{"compound": "Ti2AgAl3", "space_group": "R-3m", "method": "EAM (force field)", "remark": "doubtful: it relaxed to a cell whose proportions differ from the given one's by over 8%; without LO-TO splitting", "highest Γ-point phonon frequency [cm-1]": 412}
{"compound": "SrPd5", "space_group": "P6/mmm", "method": "PBEsol", "remark": "without LO-TO splitting", "highest Γ-point phonon frequency [cm-1]": 255}
{"compound": "Cd2Mg2STe3", "space_group": "P3m1", "method": "r2SCAN", "ΔHf [eV atom⁻¹]": -0.89}
{"compound": "Hf2TiSi6", "space_group": "C222", "method": "SevenNet-0 (machine-learned potential)", "compression modulus [GPa]": 142}
{"compound": "Al2Se2S", "space_group": "Cm", "method": "rVV10", "calculated direct band gap [eV]": 1.909}
{"compound": "MoPt2", "space_group": "Immm", "system": "-1% uniaxial strain along [100]", "observed": "unstrained MoPt2 (Immm): volume 14.77 Å³/atom (diffraction)", "method": "MEAM (force field)", "volume [A^3/atom]": 14.8}
{"compound": "ZrTiN2O", "space_group": "C2/m", "method": "r2SCAN+rVV10", "remark": "doubtful: the cell and its end members may not have kept one structure", "mixing enthalpy with respect to C2/m Ti2N2O and C2/m Zr2N2O [meV atom⁻¹]": -45.96}
{"compound": "GaAl3N4", "space_group": "R-3m", "system": "+1.5% uniaxial strain along [1-100]", "method": "PBEsol", "strain energy [meV atom⁻¹]": 2.841, "σ (uniaxial, tension positive) [GPa]": 7.105}
{"compound": "Mo3N2", "space_group": "R-3m", "method": "SevenNet-0 (machine-learned potential)", "remark": "without LO-TO splitting", "highest Γ-point phonon frequency [cm-1]": 582}
{"compound": "LiRhF4", "space_group": "Cmmm", "system": "+2.4% uniaxial strain along [010], other dimensions held", "method": "HSE06", "average nearest-neighbour interatomic distance [Å]": 1.971, "distance from fluorine to the closest atom in its first coordination shell [Å]": 1.956, "longest center-to-vertex distance in the F coordination polyhedron [Å]": 2.323}
{"compound": "BaCaPI", "space_group": "R3m", "method": "AK13", "CBM effective mass [m_e]": 0.74}
{"compound": "Cd3STe2", "space_group": "P3m1", "method": "HSE06", "calculated direct band gap [eV]": 0.991}
{"compound": "In4N2PAs", "space_group": "Pmm2", "method": "PBEsol", "volume [A^3/atom]": 20.5}
{"compound": "HfNi5Al4", "space_group": "P4/mmm", "method": "r2SCAN", "ΔHf [eV atom⁻¹]": -0.61}
{"compound": "Pt2SnPdSe8", "space_group": "P-1", "method": "r2SCAN+D3(BJ)", "electronic density of states near the Fermi level (within about 0.4 eV) [states/eV per atom]": 0.177, "maximum phonon frequency at Γ (simulation cell) [cm-1]": 240.6, "mixing enthalpy with respect to C2/m PtPdSe4 and C2/m PtSnSe4 [meV atom⁻¹]": 5.301}
{"compound": "Bi3SbS4Br4", "space_group": "P1", "system": "+1.2% biaxial strain in the (100) plane", "method": "SevenNet-0+D3(BJ) (machine-learned potential)", "remark": "without LO-TO splitting", "highest Γ-point phonon frequency [cm-1]": 296}